Calculated properties

DFT (LDA) predicts that AgCo3 (No. 187) (fixed Co3Pd cell) has a magnetic moment of 1.13 μB per atom.

DFT-PBE predicts that bismuth(III) oxide (No. 43) (remark: doubtful: it includes the strain energy of another functional's geometry) has a formation energy of -1.09 eV per atom. In experiments on Bi2O3 (P21/c), the formation enthalpy is -577 kJ/mol, or -1.196 eV/atom (298 K).

DFT-PBEsol gives m-hafnia a mean electronic relative permittivity of 4.892 and a long-wavelength refractive index (mean over directions) of 2.212. In the lab, HfO2 (monoclinic, P21/c) shows a refractive index of 2.01 (film, at 550 nm, spectroscopic ellipsometry). In the lab, HfO2 (phase not stated) shows an electronic permittivity of 4 (refractive index squared).

DFT-PBEsol predicts that Pb3Cs4GeBr12 (No. 229) has an electron effective mass of 0.18 electron masses.

DFT-PBEsol gives TiRuIrAl (P4mm) (+3.6% biaxial strain in the (110) plane) a strain normal to the (110) plane of -2.575 %.

DFT-PBE gives nickel chromite (No. 74) a formation energy of -1.61 eV per atom. Measurements on NiCr2O4 (phase not stated) find a formation enthalpy of -1374.1 kJ/mol (298 K).

EAM (force field) gives CuAgCo2 (No. 187) a lowest optical phonon at the zone centre (negative if imaginary) of 67.26 cm⁻¹.

DFT-PBEsol gives AlGa2N3 (No. 8) (remark: doubtful: it includes the strain energy of another functional's geometry) a formation energy of -0.82 eV per atom.

PBE+D3(BJ) predicts that Sc4Se3Te3 (Cm) has a mean distance from the Sc site to its first shell of neighbours of 2.819 Å.

DFT-PBEsol predicts that ordered PbS0.5Te0.5 (No. 12) (+3% strain applied along the [001] axis) has a lattice constant a of 7.419 Å, a lattice constant b of 13.14 Å, a lattice constant c of 7.772 Å, a density of 8.011 g/cm³, a mean distance to the nearest neighbour of 2.998 Å and a shortest distance from S to its first shell of neighbours of 2.923 Å.

DFT (r2SCAN) predicts that ScAgCs2Cl6 (No. 225) has a volume of 28.7 Å³ per atom.

DFT-PBE predicts that Pb4HgPd (No. 97) (-1% strain applied along the [001] axis) has a volume of 27.0 Å³ per atom.